First-principles data

DFT-HSE06 predicts that Sc2GeO (space group P63/mmc) has a formation energy from the elements of -1.8 eV/atom.

Experiment gives unstrained Bi2Te2S (R-3m) a band gap of 0.22 eV (polycrystal, from the Seebeck coefficient against temperature). r²SCAN+rVV10 predicts that tetradymite Bi₂Te₂S (-2% axial strain in the [112̄0] direction) has a calculated minimum direct band gap of 0.635 eV.

SG4 gives Au₈TaSc (space group P4/m, #83) a formation energy from the elements of -0.3 eV/atom.

DFT-PBEsol predicts that WC-type zirconium monotelluride has a N(E) within ~0.4 eV of EF of 0.258 states/eV per atom.

In experiments on HfO2 (P21/c), the volume is 11.53 Å³/atom (diffraction). PET-OMat-S (machine-learned potential) gives t-hafnium oxide an atomic volume of 11 Å3/atom.

Experiment gives unstrained PtFe3 (Pm-3m) an ordered moment of 2.7 μB (for Fe). SCAN predicts that L12 PtFe₃ (biaxial ε∥ = -1.5%, (111) plane) has a N(E) within ~0.2 eV of EF of 0.856 states/eV per atom, an average Fermi velocity of 3.298 10⁵ m/s, a spin polarization near the Fermi level of -72.34 % and a largest local spin magnetic moment μ_spin of 3.024 μ_B.

DFT-r2SCAN predicts that AlPd₂Y₃ (space group P4/mmm, #123) has a formation energy from the elements of -0.8 eV/atom.

DFT-r2SCAN predicts that TiSrN₂ (space group I4̄2d, #122) has a hole effective mass mh* harmonically averaged over directions of 1.242 m₀ and a highest zone-center phonon frequency of the computed cell of 831.7 cm⁻¹.

In the lab, unstrained InVO4 (Cmcm) shows a volume of 13.53 Å³/atom (diffraction). DFT-PBEsol gives wolframite-type indium vanadate (space group P2/c, #13) (biaxial ε∥ = +1.5%, (001) plane) an atomic volume of 11 Å3/atom.

DFT (LDA) predicts that Ga₆InP₄Sb₃ (space group Cm, #8) has a calculated electronic band gap of 0.0 eV.

vdW-DF3-opt1 gives Hf₂CGe (space group R3m, #160) a N(E) within ~0.2 eV of EF of 0.414 states/eV per atom and an average Fermi velocity of 5.675 10⁵ m/s.

r²SCAN+SOC gives Ag₄Ti₃Sc (space group I4mm, #107) a formation energy from the elements of -0.1 eV/atom.